DFT results

strained cells' levels (r2SCAN, without spin-orbit coupling) run on Zn₂AuInSn₂Te₈ in No. 81, temperature: 600, bands: hse06, carriers: electrons, doping: 19 finished: conduction-band deformation potential = 1.2 eV
phonons at Γ and the response to a field (r2SCAN) run on CdZnSbAs in No. 29 finished: static dielectric constant used in AMSET = 28.9, effective polar optical phonon energy = 15 meV
DFT (r2SCAN) run on ZnMoO4 in I-4 finished: mean atomic volume = 25 Å³ per atom [measured: ZnMoO4 (P-1): volume 14.27 Å³/atom (diffraction)]
DFT (r2SCAN) run on NaPb₄LaSe₆ in No. 141 finished: K0 = 44 GPa